First-principles data

1. InGa4AlP6 [R3]: LDA (remark: doubtful: it includes the strain energy of another functional's geometry) E_form -0.4 eV atom⁻¹
2. InH₂Cl [P6/mmm]: PBE E_form 0.1 eV atom⁻¹
3. ScNi₅ [P6/mmm]: PBEsol E_form -0.3 eV atom⁻¹
4. cubic SrSnO3 [Pm-3m]: LDA E_form -2.6 eV atom⁻¹
5. Ru₄Ir₃ [R3̄m]: PBE (remark: doubtful: it includes the strain energy of another functional's geometry) E_form 0.0 eV atom⁻¹
6. In₃GaSbAs₃ [Pmm2]: MACE-MPA-0 (machine-learned potential) E_form -0.2 eV atom⁻¹
7. SnGe₇Si₄ [P3m1]: r2SCAN+rVV10 (remark: doubtful: it includes the strain energy of another functional's geometry) E_form 0.1 eV atom⁻¹
8. HfZrO4 [P21/c]: PBE E_form -3.4 eV atom⁻¹
9. TiGe [P4/nmm]: PET-OMat-S (machine-learned potential) E_form -0.4 eV atom⁻¹
10. Tb₄Mn₇Bi₆ [Im3̄m]: PBE E_form -0.1 eV atom⁻¹
11. CdCl₂ (cadmium chloride) [P3̄m1]: PBE+D3 (remark: doubtful: it includes the strain energy of another functional's geometry) E_form -1.2 eV atom⁻¹; vs experimental value: CdCl2 (C19, R-3m): formation enthalpy -391.5 kJ/mol (298.15 K)
12. Zn₇S₄Se₃ [R3m], R3m ordered phase, 43% dissimilar pairs: LDA E_form -0.8 eV atom⁻¹
13. CdTi4P4S [I4/mmm]: r²SCAN (remark: doubtful: it includes the strain energy of another functional's geometry) E_form -0.7 eV atom⁻¹
14. ordered AlP₀.₂₅As₀.₇₅ [I4̄2m]: PET-OMAD-S (machine-learned potential) E_form -0.5 eV atom⁻¹
15. Y₆ScAlN₈ [C2/m]: RPBE (remark: doubtful: it includes the strain energy of another functional's geometry) E_form -1.6 eV atom⁻¹
16. RbN3 [P4/mmm]: PET-OMAD-S (machine-learned potential) E_form -0.2 eV atom⁻¹; vs experimental value: RbN3 (I4/mcm): formation enthalpy -0.29 kJ/mol
17. ordered Sn₀.₂₅Ge₀.₆₂₅Si₀.₁₂₅ [P3m1]: MACE-MPA-0 (machine-learned potential) E_form 0.1 eV atom⁻¹
18. Sm₂Cr₁₇C₃ [R3̄m]: PBE E_form 0.0 eV atom⁻¹
19. ordered Ta₀.₇₅Nb₀.₂₅C [Cmmm]: PBEsol (remark: doubtful: it includes the strain energy of another functional's geometry) E_form -0.7 eV atom⁻¹
20. Ru₂Ir₃Si₁₀ [I4/mmm]: SCAN (remark: doubtful: it includes the strain energy of another functional's geometry) E_form -0.5 eV atom⁻¹
21. InCrF₄ [P4̄3m]: PBE E_form -2.0 eV atom⁻¹
22. TlCu₆VO₈ [Imm2]: PBE+U E_form -0.7 eV atom⁻¹
23. pyrite-type platinum diantimonide [Pa3̄]: PET-MAD-S 1.6 (machine-learned potential) E_form -0.5 eV atom⁻¹; vs experimental value: formation enthalpy -159.6 kJ/mol (powder, high-temperature direct synthesis calorimetry)
24. Cs₂SnGeI₆ [P4/m]: MACE-MPA-0 (machine-learned potential) E_form -1.0 eV atom⁻¹